Calculated properties

Within r²SCAN, In2AlGaTeSe3 (space group Cm) is found to have a formation energy of -0.6 eV per atom.

SnSi3 (space group Pmmn) (-2.25% biaxial strain in the (010) plane) was studied in PBEsol, where its lowest optical-branch frequency at the BZ center (negative for an imaginary mode) equals 66.57 cm^-1.

Within PET-MAD-S 1.6 (machine-learned potential), ordered Mo0.5W1.5Ta (space group Amm2) is found to have a lowest optical-branch frequency at the BZ center (negative for an imaginary mode) of 107.5 cm^-1.

Sr2Zn2BiSbF2 (space group P4mm) (at the lattice parameters of Ba2Zn2BiSbF2) was studied in HSE06, where its lowest optical-branch frequency at the BZ center (negative for an imaginary mode) equals 22.72 cm^-1.

CdNiC2O6 (space group R-3) ((0001) plane strained biaxially by -1%) was studied in r²SCAN, where its mean atomic volume equals 10 Å^3/atom.

PbNb2GaSb2 (space group P-4m2) was studied in LDA, where its calculated band-gap energy equals 0.0 eV.

KHI2 (space group I4/mcm) ((001) plane strained biaxially by -1.5%) was studied in PBEsol, where its static k value equals 9.

Within PBEsol+DMFT, Zr3Ti3Si2P (space group P-62m) is found to have a largest paramagnetic-state d-shell local moment at long times of 0.000 μB, a maximum short-time (τ = 0) d-shell moment of 1.627 μB and a quasiparticle mass renormalisation of 1.096.

LuTaO4 (space group I41/a) was studied in BLYP, where its formation energy equals -3.4 eV per atom.

MgCu2GeTe4 (space group I-42m) ((001) plane strained biaxially by +3%) was studied in B1WC, where its calculated band-gap energy equals 0.8 eV.

HgPtCl6 (space group C2/m) was studied in rVV10, where its B_0 equals 25 GPa.

MgSc2Zr (space group P4mm) was studied in r2SCAN-L, where its mean atomic volume equals 23 Å^3/atom.

Within MACE-MPA-0 (machine-learned potential), Cu2SnS3 (space group Cmc21) is found to have a mean atomic volume of 20 Å^3/atom. In experiments on Cu2SnS3 (Cc), the volume is 20.11 Å³/atom (diffraction).

Within HSE06, Ga2B4As3Sb3 (space group P3m1) is found to have a calculated band-gap energy of 0.9 eV.

Within PBEsol, Zr3MoAu2 (space group P4/mmm) is found to have a calculated band-gap energy of 0.0 eV.

ordered Al0.5Ga0.5N (space group P-4m2) (superlattice with 4/4 periodicity) was studied in PBEsol, where its mean atomic volume equals 11 Å^3/atom.

Ca5AsP7 (space group Cm) was studied in ωB97X, where its calculated minimum direct energy gap equals 6.327 eV.

SrAg2Ga (space group R-3m) (-0.8% uniaxial strain along [1-100]) was studied in HSE06, where its D(E) averaged from about 0.2 eV below to about 0.2 eV above E_F equals 0.453 states/eV per atom, its mean magnitude of the group velocity on the Fermi surface equals 7.345 10⁵ m/s, its ΔE vs. the undeformed cell equals 0.560 meV atom⁻¹ and its applied uniaxial stress (σ > 0 for tension) equals -0.943 GPa.

dhcp Pd (space group P63/mmc) (under uniaxial strain of +0.8% in the [11-20] direction) was studied in LDA, where its D(E) averaged from about 0.2 eV below to about 0.2 eV above E_F equals 2.217 states/eV per atom and its mean magnitude of the group velocity on the Fermi surface equals 2.332 10⁵ m/s.

In2Al3As3P2 (space group R3m) ((0001) plane strained biaxially by -1%) was studied in PBEsol, where its mean atomic volume equals 23 Å^3/atom.

TiSnTaSe6 (space group P3m1) was studied in rVV10, where its mean atomic volume equals 24 Å^3/atom.

Within PBEsol, Ba2NbS2Se2 (space group I4/mmm) is found to have an elastic tensor component C33 of 105.7 GPa, an elastic tensor component C44 of 17.99 GPa, a VRH Poisson's ratio of 0.292, a polycrystalline P-wave velocity of 4.448 km s⁻¹, a speed of sound (shear waves, polycrystal) of 2.411 km s⁻¹ and an elastic Debye temperature θ_D of 269.2 K.

B2PAs (space group P-4m2) (at a pressure of 16 GPa) was studied in HSE06, where its calculated minimum direct energy gap equals 1.922 eV.

BeAg2GeTe3Se (space group P1) was studied in HSE06, where its calculated band-gap energy equals 1.2 eV.